At the GGA-PBEsol level, GdZn5 in P6/mmm shows a magnetic moment of 1.2 μB per atom.

At the GGA-PBEsol level, Cr3Fe in Cmcm (-1.6% biaxial strain in the (001) plane) shows a magnetic moment of 0.4 μB per atom.

According to GGA-PBEsol, L12-ordered CoPt₃ (up-up-down-down antiferromagnetic order) has a magnetic moment of 0.0 μB per atom. Measurements on Co0.25Pt0.75 (Pm-3m) find a saturation moment per atom of 0.61 μB.

At the PBEsol+SOC level, AgGdOSe in No. 129 (+1.5% equibiaxial strain in (001)) shows a magnetic moment of 1.7 μB per atom.

According to optB88-vdW, FeIr2Al3 in P4/mmm has a magnetic moment of 0.0 μB per atom.

According to WC, Co₃Pt₅ in No. 25 has a magnetic moment of 0.9 μB per atom.

At the LDA (VWN) level, Mn₂Ni₉Pt in No. 123 shows a magnetic moment of 0.8 μB per atom.

According to r²SCAN, Pu4SeS3 in Pm-3m (+0.8% biaxial strain in the (001) plane) has a magnetic moment of 2.8 μB per atom.

According to OFR2, Co₄NiPd in No. 156 (with the lattice vectors of PtCo₄Pd) has a magnetic moment of 1.3 μB per atom.

At the GGA-PBEsol level, Ni₃Rh₂ in No. 71 (+1.5% biaxial (001) strain at constant perpendicular cell length) (remark: doubtful) shows a magnetic moment of 0.5 μB per atom.

According to r²SCAN, corundum-type O₃V₂ (pressurized to 9 GPa) has a magnetic moment of 0.8 μB per atom.

According to r2SCAN+SOC, Br₃RbTi in No. 194 has a magnetic moment of 0.3 μB per atom.

At the HSE level, C₂Mn₄PSe in No. 187 shows a magnetic moment of 1.9 μB per atom.

At the SCAN level, Cr4Al3 in I4/mmm (+1.6% biaxial strain in the (001) plane) shows a magnetic moment of 0.0 μB per atom.

At the HSE level, GeMn in No. 221 shows a magnetic moment of 2.1 μB per atom. In experiments on GeMn (cubic B20 (FeSi type), P213), the saturation moment per atom is 1 μB (ceramic, high-field magnetisation).

At the r²SCAN level, O₈Ti₃V in No. 6 shows a magnetic moment of 0.1 μB per atom.